DFT results

## Ge3Hf3N8 (P-6, hexagonal), bismuth dopant on a germanium site (Bi_Ge), substitution level 1/6
r2SCAN results
remark: doubtful
total spin moment m_s of the cell: 0.333 μ_B
max. atomic spin moment m_s: 0.077 μ_B

## Bi3Se4 (R-3m, rhombohedral), two-dimensional crystal, 2 layers thick
PBE+D3(BJ) results
remark: doubtful
energy of cleavage: 0.39 J m-2

## Al2NP (P3m1), (11-20) surface, 3.5 Å film
PBE results
conduction band minimum below the vacuum level: 2.99 eV

## TaNb3O10 (Pm, monoclinic)
revPBE results
remark: doubtful: it includes the strain energy of another functional's geometry
energy of mixing ΔE_mix (reference states: Ta2O5 and Nb2O5, both in space group Pbam): 0.864 meV per atom

## WMoS4 (P-6m2, hexagonal), neutral tungsten interstitial (W_i), 24 atoms/cell
PBE+D3(BJ) results
maximum host-atom displacement: 3.016 Å

## Ru3Pt (Imm2, orthorhombic), neutral ruthenium vacancy defect (Vac_Ru) (next to 3 Pt and 9 Ru), 36 atoms/cell
r2SCAN results
N(E) within ~0.4 eV of E_F: 1.062 states/eV per atom

## HfZrTi2O8 (Imm2, orthorhombic), (100) surface plane, film thickness 10.1 Å
PBEsol results
calculated band gap: 1.77 eV

## lithium hexafluorobismuthate (LiBiF6) (R-3, rhombohedral), tin dopant on a bismuth site (Sn_Bi), substitution level 1/4
PBEsol results
total spin moment m_s of the cell: 1 μ_B
max. atomic spin moment m_s: 0.148 μ_B

## Ga2AlN3 (Cmc21, orthorhombic), mercury dopant on an aluminum site (Hg_Al), substitution level 1/4
PBEsol results
energy of substitution: 7.01 eV

## La4CuPtO8 (Cmmm, orthorhombic)
revTPSS results
remark: doubtful
N(E) within ~0.4 eV of E_F: 0.318 states/eV per atom
max. atomic spin moment m_s: 0.000 μ_B

## orthorhombic PtSi (Pnma)
LAK results
N(E) within ~0.4 eV of E_F: 0.235 states/eV per atom

## KLaTi2O6 (P4/mmm, tetragonal), neutral titanium vacancy defect (Vac_Ti), 40-atom supercell, elemental reference states
vdW-DF results
remark: doubtful: it includes the strain energy of another functional's geometry
defect formation enthalpy ΔH_f: 14.73 eV

## CdZn3Se4 (Pmm2, orthorhombic), biaxial ε_∥ = +1.2% in (100) ∥ {110}_cubic
PBEsol results
calculated width of the largest electronic gap close to E_F: 0.561 eV
calculated HOMO-LUMO gap: 0.561 eV
experiment: CdZn3Se4 (alloy, F-43m): band gap = 2.46 eV (film, 15 K, photoluminescence)

## HfZrO4 (I41/a), (110) surface, 3.6 Å film
PBE results
conduction band minimum below the vacuum level: 2.42 eV

## indium phosphide (InP), lead dopant on an indium site (Pb_In), substitution level 1/27
LDA results
remark: doubtful: it includes the strain energy of another functional's geometry
energy of substitution: 1.45 eV

## LaIrSi3 (I4mm, tetragonal)
r2SCAN results
N(E) within ~0.4 eV of E_F: 0.284 states/eV per atom

## niobium carbide (NbC), film with its surfaces parallel to the (001) planes, thickness ≈ 11 Å, Ti substituted for the outermost Nb
PBEsol results
N(E) within ~0.2 eV of E_F: 0.421 states/eV per atom

## InGa2AlAs4 (P-4m2, tetragonal), neutral arsenic vacancy defect (Vac_As) (next to 2 Ga and 2 In), 64 atoms/cell
r2SCAN+D3(BJ) results
total spin moment m_s of the cell: 1 μ_B
max. atomic spin moment m_s: 0.083 μ_B

## WSTe (R3m, rhombohedral)
PBE+D3(BJ) results
cell volume per atom: 20.6 Å³ per atom

## In2Ga2SSe3 (Cm, monoclinic), two-dimensional crystal, 2 layers thick
PBE+D3(BJ) results
energy of cleavage: 0.31 J m-2

## cubic Laves phase CaAl2, lead dopant on an aluminum site (Pb_Al), substitution level 1/16
PBE results
N(E) within ~0.4 eV of E_F: 0.489 states/eV per atom

## AlIn2Ga9N12 (P31m, trigonal)
PBEsol results
mass density: 6.113 g/cm3
mean nearest-neighbor separation: 1.946 Å
unit cell dimension a: 5.597 Å
lattice constant c: 10.53 Å
mean In–neighbor distance (4 nearest neighbors): 2.107 Å
mean Al–neighbor distance (4 nearest neighbors): 1.879 Å

## Si (R-3m), under -2.4% of biaxial strain in the (111) plane
PBEsol results
unit cell dimension a: 3.751 Å
lattice constant c: 9.525 Å

## thallium arsenic selenide (Tl3AsSe3) (R3m, rhombohedral), zinc dopant on a thallium site (Zn_Tl), substitution level 1/12
r2SCAN results
unit cell dimension a: 10.01 Å
lattice constant c: 7.318 Å
average bond length at the dopant site (3 nearest neighbors): 2.447 Å
ΔV/V (per-atom volumes): -0.647 %